Calculated properties

Crystal	Space group	System	Functional	Remark	Mean atomic volume [Å³ per atom]	measured
B2 AgCd	-	-	SevenNet-l3i5 (machine-learned potential)	-	19.6	volume 18.46 Å³/atom (diffraction)
ordered Ba<sub>0.5</sub>Ca<sub>0.5</sub>TiO<sub>3</sub>	P4mm, tetragonal	-	MACE-MPA-0 (machine-learned potential)	-	12.8	-
HfSi	Cmmm	-	PW91	-	17.8	HfSi (Pnma): volume 16.97 Å³/atom (diffraction)
Al<sub>4</sub>Co	I4/m, tetragonal	-	EAM (force field)	-	15.5	-
ordered KCl<sub>0.5</sub>Br<sub>0.5</sub>	R-3m, rhombohedral	ε<sub>biax</sub> = -0.5% in the (0001) plane	AM05	-	34.2	-
NbLi<sub>4</sub>O<sub>4</sub>	I4/m, tetragonal	-	PBE	-	10.9	-
ordered Ge<sub>0.5</sub>Si<sub>0.5</sub>O<sub>2</sub>	Cmmm, orthorhombic	uniaxial [001] strain of -2.4%	PET-OMAD-S+D3(BJ) (machine-learned potential)	-	8.4	-
ordered W<sub>0.75</sub>Mo<sub>0.25</sub>S<sub>0.75</sub>Se<sub>1.25</sub>	Cm, monoclinic	ε<sub>biax</sub> = +0.8% in the (100) plane	PBE+D3(BJ)	-	19.2	-
MnCoTi2O6	R3	-	PBEsol	-	10.0	-
PdAu	R-3m	-	revPBE	-	17.0	-
indium(I) iodide	Fm-3m, cubic	-	SCAN	-	42.2	InI (Cmcm): volume 37.20 Å³/atom (diffraction)
Al<sub>2</sub>NiTi	I4/mmm, tetragonal	uniaxial [001] strain of +3%	MEAM (force field)	doubtful: it relaxed to a cell whose proportions differ from the given one's by over 8%	15.1	-
ordered MoSe<sub>0.5</sub>S<sub>1.5</sub>	P3m1, trigonal	ε<sub>biax</sub> = +0.8% in the (0001) plane	GFN1-xTB (tight binding)	doubtful: it relaxed to a cell whose proportions differ from the given one's by over 8%	18.7	-
IrV<sub>3</sub>Dy<sub>2</sub>	P6<sub>3</sub>/mmc, hexagonal	-	PBE	-	18.2	-
ScSrGeH	P-6m2, hexagonal	-	PET-OMat-S+D3(BJ) (machine-learned potential)	-	20.2	-
NiCoSi<sub>4</sub>	P4/mmm, tetragonal	ε<sub>biax</sub> = -1% in the (001) plane	PBEsol	-	12.5	-
CoMgGe<sub>2</sub>N<sub>4</sub>	Cm, monoclinic	-	MACE-MPA-0 (machine-learned potential)	-	12.9	-
NiSr<sub>2</sub>TeO<sub>6</sub>	I4/m, tetragonal	uniaxial [001] strain of +1%	MACE-MPA-0 (machine-learned potential)	not the ground state	13.0	unstrained NiSr2TeO6 (C2/m): volume 12.34 Å³/atom (diffraction)
NiRuSi<sub>3</sub>	I4mm, tetragonal	-	PET-OMat-S (machine-learned potential)	-	12.7	-
Co<sub>13</sub>Sc<sub>3</sub>B<sub>2</sub>	P6/mmm, hexagonal	-	PBE	-	12.1	-
AlGa<sub>2</sub>Sb<sub>3</sub>	C2/m, monoclinic	ε<sub>biax</sub> = +1% in the (001) plane	r²SCAN	-	23.5	-
ordered Mg<sub>0.4</sub>Cd<sub>0.6</sub>O	I-4m2, tetragonal	-	PBE+D3(BJ)	-	14.8	-
LuYAl2O6	R32	-	LAK	-	10.2	-
silica	P6<sub>3</sub>22, hexagonal	-	r2SCAN+D3(BJ)	-	15.5	SiO2 (P3221): volume 12.54 Å³/atom (diffraction)